Computed values

According to GGA-PBE, TiSiC2 [P63mc] has a unit-cell parameter a of 3.237 Å, a c-axis lattice parameter of 10.41 Å, a volumetric mass density of 3.515 g cm⁻³, a nearest-neighbor distance averaged over all atoms of 1.925 Å, a shortest C–X distance (X in the first shell) of 1.886 Å and a longest C–X distance (X = first-shell neighbor) of 2.122 Å.
According to GGA-PBE, AgLiNb2O6 [R3, No. 146] has an E_form of -2.2 eV per atom.
According to PBE+D3(BJ), SnReSe4 [P-6m2, No. 187] has an E_form of -0.1 eV per atom.
At the GGA-PBEsol level, SrAg2Si2 [I4/mmm] (+2% biaxial strain in the (001) plane, other dimensions held) shows a DOS within ~0.2 eV of EF of 0.309 states/eV per atom, a strain energy per atom of 8.176 meV/atom and a mean biaxial stress (tension positive) of 3.223 GPa.
At the GGA-PBE level, GeSb2Se2Te2 [I-4m2, No. 119] shows a mean atomic volume of 30 Å³/atom.
At the r²SCAN level, KAs2 [Fd-3m, No. 227] shows a mean atomic volume of 24 Å³/atom.
According to GGA-PBEsol, Ba2SrTi3O9 [Cmmm, No. 65] (biaxially strained by -2% in the (001) plane) has a mean atomic volume of 12 Å³/atom.
At the MACE-MPA-0 (machine-learned potential) level, cubic barium zirconate shows a mean atomic volume of 15 Å³/atom. As measured, BaZrO3 (Pm-3m) has a volume of 14.73 Å³/atom (diffraction).
At the GGA-PBE level, NaYS2 (sodium yttrium sulfide) [R-3m, No. 166] shows a mean atomic volume of 23 Å³/atom. Experimentally, it has a volume of 22.49 Å³/atom (302 K, diffraction).
At the HSE level, AgInGe2O6 [R-3, No. 148] shows a computed smallest direct gap of 2.870 eV.
According to GGA-PBE, InBN2 [P3m1, No. 156] has an average electron effective mass of 0.17 m_e.
According to PET-OMAD-S (machine-learned potential), a free-standing 2D crystal of GeSnS2Se2 (+2.4% uniaxial strain along the shortest lattice vector, other dimensions fixed) has a strain energy per atom of 4.280 meV/atom and a uniaxial stress (tension positive) of 1.475 N/m.
At the GGA-PBEsol level, LaNbO4 (lanthanum niobate) [P2/c, No. 13] shows a volumetric mass density of 6.071 g cm⁻³, a nearest-neighbor distance averaged over all atoms of 1.994 Å, a unit-cell parameter a of 5.276 Å, a cell length b of 5.659 Å, a c-axis lattice parameter of 5.454 Å and a conventional unit cell angle β of 96.40 degrees. In the lab, LaNbO4 (monoclinic, C2/c) shows a density of 5.906 g/cm³ (powder, X-ray density, XRD unit cell).
At the GGA-PBE level, Lu2ScAlO6 [R3] (remark: doubtful) shows a hole eff. mass (directional harmonic avg.) of 2.237 m_e.
According to r²SCAN, InGaSeTe [Fmmm] (+1.5% biaxial strain in the (001) plane) has a longest Ga–X distance (X = first-shell neighbor) of 2.658 Å and a strain perpendicular to the (001) plane of -1.039 %.
At the GGA-PBEsol level, Ca2VN3 [C2/c, No. 15] (pressure: 4 GPa) shows a mean atomic volume of 13 Å³/atom. In experiments on Ca2VN3 (C2/c) at ambient pressure, the volume is 14.09 Å³/atom (293 K, diffraction).
At the r²SCAN level, BaCaMgTeO6 [F-43m, No. 216] shows an average electron effective mass of 0.39 m_e.
At the GFN1-xTB (tight binding) level, a sheet of WMoS2Se2 (+0.8% biaxial strain in its plane) shows a strain energy per atom of 1.412 meV/atom and an avg. in-plane σ2D (tension > 0) of 0.891 N/m.
According to MACE-MPA-0 (machine-learned potential), LiAgS [P4/nmm, No. 129] has a mean atomic volume of 16 Å³/atom.
At the HSE06@PBE level, Mg2Zn2TeSe3 [Fmm2, No. 42] (biaxially strained by +1.5% in the (001) plane) shows a computed smallest direct gap of 2.304 eV.
At the GGA-PBE level, Cu4In3Sn [Pmm2, No. 25] (under uniaxial strain of +1.2% in the [001] direction) shows a DOS within ~0.2 eV of EF of 0.324 states/eV per atom and a uniaxial stress (tension positive) of 1.236 GPa.
According to PBE+U, skutterudite EuPt4Ge12 has a largest local magnetic moment (spin contribution) of 6.720 μB.
According to GFN1-xTB (tight binding), ZrSi2N4 [Pm, No. 6] (under uniaxial strain of -2% in the [100] direction) has a strain energy per atom of 1.031 meV/atom and a uniaxial stress (tension positive) of -1.050 GPa.
According to GGA-PBEsol, AuIn [Cmmm, No. 65] (remark: doubtful) has an average Fermi velocity of 9.790 10⁵ m/s.